Simulation summary

monoclinic YBr3 (#12), nanosheet, 1L nanosheet by LDA -> E_vac − E_VBM 7.57 eV
TiSiC2 (P3m1), (11-20) surface, 6.5 Å film by PBE -> E_vac − E_VBM 4.23 eV
(001) monoclinic AgP2 surface (#14), thickness t = 10.9 Å by r2SCAN+D4 -> E_vac − E_VBM 5.24 eV
α-Sn (Fd-3m), (110) surface, 14.1 Å film, hydrogen-capped by r2SCAN -> E_vac − E_VBM 4.61 eV
alpha-SnO (#129), nanosheet, N = 4 layers by PBEsol+D3 -> E_vac − E_VBM 4.13 eV [measured: SnO (P4/nmm): ionisation energy 4.65 eV (film, p-type, measured in air, photoelectron spectroscopy in air)]
ScInN2, (11-20) film, about 7 Å thick by RPBE -> E_vac − E_VBM 4.44 eV
(100) tetragonal PbSbO2Br surface (#107), thickness t = 5.9 Å by PBE -> E_vac − E_VBM 5.24 eV
wurtzite BP (P63mc), (11-20) surface, 4.8 Å film by HSE06@PBE -> E_vac − E_VBM 6.19 eV
LiAsSe2 (Cc), (010) surface, 5.4 Å film by PBE0@PBE -> E_vac − E_VBM 6.17 eV
(010) monoclinic ScYLa2O6 surface (#8), thickness t = 5.6 Å by optB88-vdW -> E_vac − E_VBM 3.88 eV
δ-GaSe (P63mc), sheet, 2 layers by PBE0@PBE -> E_vac − E_VBM 6.21 eV [measured: GaSe (P-6m2): ionisation energy 5.4 eV (ultraviolet photoemission in ultrahigh vacuum)]
(0001) alpha-quartz GeO2 surface (#154), thickness t = 9.5 Å by r2SCAN -> E_vac − E_VBM 8.58 eV